Formula; Symmetry; System; Theory; Remark; Result; experiment
CdZnSe2; P3m1; neutral Se vacancy (next to 4 Cd), 32-atom cell; HSE06@PBE; -; "computed largest gap near E_F 1.973 eV; computed ε(lowest unoccupied) − ε(highest occupied) 1.973 eV"; undoped CdZnSe2 (alloy, F-43m): band gap 2.1 eV (experimental value quoted from Adachi's 2009 compilation)
ScAlN2; P4/mmm; (110) surface, 10.7 Å film; DFT-PBEsol; -; VBM depth below vacuum 3.67 eV; -
Mo1 S4 Ti1; P-6m2, no. 187; Se replacing S (Se_S) (next to 3 Mo), sublattice concentration 1/16; PBE+D3(BJ); -; substitutional energy 0.41 eV; -
F1 Rb1; -; (001) slab, ~11 Å thick, outermost Rb replaced by Ag; DFT (r2SCAN); -; conduction band minimum below the vacuum level 4.29 eV; -
CdI2-type PtSe2; -; -; PBE+D3(BJ); -; "a-axis lattice constant 3.773 Å; c-axis lattice parameter 4.806 Å; crystal density 9.894 g/cm³; mean distance to the closest neighbouring atom 2.526 Å; mean interlayer distance 4.806 Å"; a = 3.724, c = 5.062 Å (trigonal, C6), density 9.53 g/cm³
Ga2AlAs3; Cc; -; GW (G0W0@PBEsol); -; computed band-gap energy 1.58 eV; -
InSb; Pa-3; (001) surface, 7.9 Å film; DFT (r2SCAN); -; computed band-gap energy 0.76 eV; bulk InSb (sphalerite, F-43m): band gap 0.17 eV (300 K, direct)
Cd1 Se1; Fm-3m, no. 225; -; optB88-vdW; -; computed band-gap energy 0.00 eV; Cd1 Se1 (phase not stated): band gap 1.74 eV (bulk material)
Ge4TeS3; Pm-3m; -; RPBE; -; atomic volume 22.7 Å3/atom; -
B-phase VO2; -; (001) surface plane, film thickness 18.5 Å; PET-OMat-S (machine-learned potential); -; specific surface energy 0.56 J m⁻²; -
Si6C5Ge; Pmm2; -; DFT (r2SCAN); -; "lattice parameter b 9.884 Å; c-axis lattice parameter 4.538 Å; crystal density 3.595 g/cm³; mean distance to the closest neighbouring atom 1.930 Å; mean separation ⟨d⟩ between germanium and its 4 closest neighbors 2.313 Å"; -
S1 Se1 Zr1; R3m, no. 160; free-standing 2D crystal, thickness of 3 layers; DFT (LDA); doubtful; conduction band minimum below the vacuum level 6.08 eV; -